formula  symmetry  case  functional  remark  result  experimental value
AgCuNiSn  F-43m  -  r2SCAN meta-GGA  -  electronic density of states near the Fermi level (within about 0.2 eV) 0.366 states/eV per atom; avg. Fermi velocity v_F 9.051 10⁵ m/s  -
HfTaCSi  R3m  under biaxial strain of +1.2% in the (0001) plane  DFT (PBE)  -  length of lattice vector a 3.245 angstrom; c-axis length 19.74 angstrom; ρ_calc 11.06 g/cc; mean NN distance 2.356 angstrom; minimum distance from C to its nearest neighbors 2.213 angstrom; longest C bond length in the first coordination shell 2.270 angstrom  -
GaAlAs2  C222  +3% biaxial strain in the (010) plane  DFT (PBE)  -  average volume per atom 24.5 Å³/atom  -
Ir2RuPtSi8  Pmm2  -  DFT (PBE)  -  ρ_calc 7.992 g/cc; mean NN distance 2.454 angstrom; length of lattice vector a 3.994 angstrom; length of lattice vector b 5.787 angstrom; c-axis length 8.139 angstrom; mean distance between the iridium site and the 8 closest atoms 2.478 angstrom  -
HfGeSi2O8  Immm  -  LAK  -  average volume per atom 9.5 Å³/atom  -
B3NPAs  P3m1  -  DFT (PBEsol)  -  average volume per atom 10.4 Å³/atom  -
GaAl4P5  Imm2  -  DFT-LDA  -  calculated band gap 1.43 eV  -
Sc3InAl2N6  Cm  under biaxial strain of -1.5% in the (001) plane  HSEsol  -  calculated band gap 2.19 eV  -
YGaN2  R-3m  -  rev-vdW-DF2  doubtful  electron band mass 0.42 m_e  -
GeSb (germanium antimonide)  F-43m  -  r2SCAN meta-GGA  doubtful: it includes the strain energy of another functional's geometry  enthalpy of formation 0.36 eV per atom  -
Sn3C2Ge  I-4m2  -  PET-MAD-S 1.6 (machine-learned potential)  without LO-TO splitting  maximum zone-center phonon frequency (no LO-TO splitting) 684 cm^-1  -
KLiNb2O6  R3  -  HSE06@PBE  -  calculated band gap 4.47 eV  -
Ge2SnTiO6  P4/mmm  -  DFT (PBE)  doubtful  directionally averaged hole effective mass (harmonic mean) 1.531 m_e  -
NiPt  I41/amd  -  LAK  -  calculated band gap 0.00 eV  Pt0.5Ni0.5 (alloy, disordered fcc, Fm-3m): band gap 0 eV (a metal, no gap)
Ru4GeSi3  R3  -  SevenNet-l3i5 (machine-learned potential)  -  softest optical mode frequency at q = 0 (negative if unstable) 109.9 cm^-1  -
Mn3TeO6  R3  -  RPBE  doubtful: it includes the strain energy of another functional's geometry  enthalpy of formation -1.05 eV per atom  -
VNiGe2Si2  F222  -  DFT (PBEsol)  -  electronic density of states near the Fermi level (within about 0.2 eV) 0.828 states/eV per atom  -
BaFe2SnO6  P4/mmm  -  DFT (PBEsol)  -  ρ_calc 6.855 g/cc; mean NN distance 2.057 angstrom; length of lattice vector a 3.839 angstrom; c-axis length 7.624 angstrom; mean distance between the iron site and the 6 closest atoms 1.916 angstrom  -
Hf2Zr6Co3Ni  C222  -  DFT (PBE)  -  average volume per atom 18.2 Å³/atom  -
BeZnTe2  P3m1  -  GW (G₀W₀@PBE)  -  calculated minimum direct band gap 2.882 eV  -
cubic calcium ruthenium trioxide  -  lattice fixed to that of SrRuO3  DFT (PBE)  -  mean NN distance 2.146 angstrom; mean distance between the calcium site and the 12 closest atoms 2.803 angstrom  -
BaSc2TiO6  R32  under 10 GPa  DFT (PBE)  -  change in cell volume -7.929 %  -
Cu2TiWO6  R3  -  DFT (PBE)  -  directionally averaged hole effective mass (harmonic mean) 2.198 m_e  -
CdMnSiO5  C2/c  -  PBE+U  -  enthalpy of formation -2.24 eV per atom  -
HfZr2TiN4  Cmme  -  DFT (PBEsol)  -  average volume per atom 11.1 Å³/atom  -
Sn3SSe5  R3  under biaxial strain of -0.75% in the (0001) plane  PBE+D3  -  average volume per atom 26.5 Å³/atom  -
Mo2PtAg  Pmm2  -  DFT (PBE)  -  electronic density of states near the Fermi level (within about 0.2 eV) 0.631 states/eV per atom; avg. Fermi velocity v_F 3.644 10⁵ m/s  -
GeCO4  Cc  lattice fixed to that of SnCO4  HSE06@PBE  -  calculated minimum direct band gap 4.868 eV  -
HfSiO4 (hafnium(IV) silicate)  P-6m2  under biaxial strain of +2% in the (10-10) plane  r2SCAN meta-GGA  -  average volume per atom 23.2 Å³/atom  unstrained HfSiO4 (I41/amd): volume 10.73 Å³/atom (diffraction)
TaNbRu5Pt  Pmm2  -  DFT (PBE)  -  average volume per atom 14.9 Å³/atom  -
GeSi3O8  C2  under biaxial strain of -0.8% in the (100) plane  DFT (PBEsol)  -  length of lattice vector a 7.119 angstrom; length of lattice vector b 7.053 angstrom; c-axis length 6.954 angstrom; ρ_calc 2.710 g/cc; mean NN distance 1.634 angstrom; minimum distance from Ge to its nearest neighbors 1.741 angstrom  -
LiInO2 (lithium indate)  P41212  -  DFT-LDA  -  directionally averaged hole effective mass (harmonic mean) 1.285 m_e  -